First-principles data

formula	symmetry	case	functional	remark	result	measured
Sn<sub>3</sub>SiC<sub>4</sub>	#215	-	r2SCAN meta-GGA	-	E<sub>f</sub> 0.50 eV per atom	-
MoCoNiSi6	I4mm	(100) surface, 3.6 Å film	DFT (PBE)	-	work function Φ 4.48 eV	-
CdZnO2	R3m	(11-20) surface, 6.6 Å film	DFT-LDA	-	specific surface energy 0.91 J m⁻²	-
LiVF4	I41/a	(110) surface, 6.9 Å film	DFT (PBEsol)	-	theoretical band-gap energy 0.73 eV	-
SiC	R3m	neutral C vacancy, under -1% of biaxial strain in the (111) plane, 54-atom cell	DFT (PBE)	-	mean outward relaxation of the nearest neighbours around the defect -0.016 Å; largest atomic shift in the host crystal 0.046 Å	-
La3NbO7	Cmcm	-	DFT (PBEsol)	-	lattice parameter a 11.10 Å; lattice parameter b 7.484 Å; c-axis length 7.734 Å; density ρ 6.427 g/cm³; mean nearest-neighbor separation 2.148 Å; mean separation ⟨d⟩ between lanthanum and its 4 closest neighbors 2.403 Å	a = 11.167, b = 7.629, c = 7.753 Å (diffraction, on the paper's own axes)
1T-vanadium ditelluride	#164	-	PBE+D3(BJ)	-	V/N 23.3 Å³/atom	VTe2 (C2/m): volume = 24.47 Å³/atom (diffraction)
VB	Fm-3m	-	DFT (PBE)	-	lattice parameter a 4.283 Å; density ρ 5.220 g/cm³; mean nearest-neighbor separation 2.142 Å; shortest interatomic distance d<sub>min</sub> 2.142 Å	VB (Cmcm): density = 5.62 g/cm³ (X-ray density)
CoWP (cobalt tungsten phosphide)	#62	(001) surface plane, 10.1 Å thick film	r2SCAN+SOC	doubtful: it includes the strain energy of another functional's geometry	specific surface energy 2.55 J m⁻²	-
BiSnSbTe<sub>4</sub>	#160	2D slab, number of layers: 1	DFT-LDA	-	cleavage energy 0.30 J m⁻²	-
YMoSe3	P3m1	-	PBE+D3(BJ)	-	DOS near E<sub>F</sub> (about ±0.2 eV) 0.490 states/eV per atom; degree of spin polarisation around E<sub>F</sub> 0.49 %; max. atomic spin moment m<sub>s</sub> 1.009 Bohr magnetons	-
Ga<sub>5</sub>InP<sub>3</sub>As<sub>3</sub>	#157	-	PET-OMat-S (machine-learned potential)	-	V/N 23.2 Å³/atom	-
Sn<sub>3</sub>Ge<sub>2</sub>Si	#156	As-for-Si substitution (As<sub>Si</sub>), 1/4 substitution	DFT (PBEsol)	-	DOS near E<sub>F</sub> (about ±0.4 eV) 0.186 states/eV per atom	-
molybdenum mononitride (MoN)	#194	(10-10) surface plane, 7.4 Å thick film	DFT (PBE)	-	specific surface energy 2.00 J m⁻²	-
HfGe<sub>2</sub>SiO<sub>8</sub>	#65	-	DFT (PBE)	doubtful: it includes the strain energy of another functional's geometry	E<sub>f</sub> -2.19 eV per atom	-
Zn<sub>5</sub>SSe<sub>3</sub>Te	#44	(010) surface plane, 6.0 Å thick film	DFT (PBE)	-	E<sub>vac</sub> − E<sub>CBM</sub> 3.33 eV	-
Ti<sub>2</sub>AgNaRb<sub>2</sub>O<sub>6</sub>	#5	-	MACE-MPA-0 (machine-learned potential)	-	E<sub>f</sub> -2.33 eV per atom	-
HfSn<sub>3</sub>O<sub>8</sub> (hafnium tin oxide)	#47	neutral vacancy on the O sublattice (V<sub>O</sub>) (site 2 of 4), supercell size: 24 atoms	r2SCAN meta-GGA	-	mean outward relaxation of the nearest neighbours around the defect -0.062 Å; largest atomic shift in the host crystal 0.079 Å	-
HfTi<sub>3</sub>O<sub>8</sub> (hafnium titanium oxide)	#38	F-for-O substitution (F<sub>O</sub>) (site 5 of 6), 3.12% F-doped	DFT (PBEsol)	-	lattice parameter a 3.723 Å; lattice parameter b 6.282 Å; c-axis length 11.24 Å; ⟨d<sub>NN</sub>⟩ (dopant site, 2-fold coordination) 1.948 Å; change in cell volume per atom -1.128 %	-
BaSrPd<sub>4</sub>As<sub>4</sub> (barium strontium palladium arsenide)	#12	Sb-for-As substitution (Sb<sub>As</sub>) (site 1 of 2), 1/12 substitution	r2SCAN meta-GGA	doubtful: it includes the strain energy of another functional's geometry	substitution energy E<sub>sub</sub> 0.06 eV	-
wurtzite aluminum arsenide	#186	(11-20) surface plane, 12.1 Å thick film	DFT (PBE)	-	mean nearest-neighbor separation 2.455 Å; slab thickness d between the centres of the outermost atoms 10.53 Å; shortest interatomic distance d<sub>min</sub> 2.421 Å	-
Zn<sub>2</sub>Pb<sub>4</sub>SeTe<sub>5</sub>	#6	P-for-Te substitution (P<sub>Te</sub>) (site 4 of 5), 10% P-doped	HSE03	-	theoretical largest gap near E<sub>F</sub> 0.514 eV; theoretical HOMO-LUMO gap 0.000 eV	-
ZnYAsO	#129	(100) surface plane, 4.0 Å thick film	DFT-LDA	-	E<sub>vac</sub> − E<sub>CBM</sub> 3.18 eV	-
half-Heusler MgLiAs	-	(110) surface plane, 8.8 Å thick film	PET-OMat-S (machine-learned potential)	-	specific surface energy 0.63 J m⁻²	-
diaspore (HAlO<sub>2</sub>)	-	(010) surface plane, 5.7 Å thick film	DFT (PBEsol)	-	specific surface energy 1.58 J m⁻²	HAlO2 (boehmite, Cmcm): mean surface energy = 0.5 J/m²
Ge3SiO8	Immm	neutral O vacancy (site 3 of 3), 36-atom cell, from the pure elements	r2SCAN meta-GGA	-	ΔE<sub>f</sub> 5.07 eV	-
lead telluride (PbTe)	#225	Bi-for-Te substitution (Bi<sub>Te</sub>), 1/16 substitution	r2SCAN+rVV10	doubtful	substitution energy E<sub>sub</sub> 1.57 eV	-
L12 Ni<sub>3</sub>Fe	#221	-	DFT (PBEsol)	-	lattice parameter a 3.488 Å; density ρ 9.078 g/cm³; mean nearest-neighbor separation 2.466 Å; mean separation ⟨d⟩ between iron and its 12 closest neighbors 2.466 Å	a = 3.552 Å (ordered Cu3Au type)
α-Sn	Fd-3m	(001) surface, 11.4 Å film, hydrogen-capped	PW91	-	excess energy per unit surface area vs. the bulk and free H<sub>2</sub> molecules 0.505 J m⁻²	-
dhcp palladium	-	neutral vacancy (V<sub>Pd</sub>) (site 1 of 2), 36-site supercell, all Δμ = 0 relative to the elemental phases	PET-OMAD-S (machine-learned potential)	-	ΔE<sub>f</sub> 1.40 eV	-
titanium aluminide (TiAl)	#129	(100) surface plane, 8.4 Å thick film	r2SCAN meta-GGA	-	specific surface energy 1.60 J m⁻²	-
CdI2-type hafnium disulfide	-	-	DFT-LDA	-	CBM effective mass 0.52 m₀	-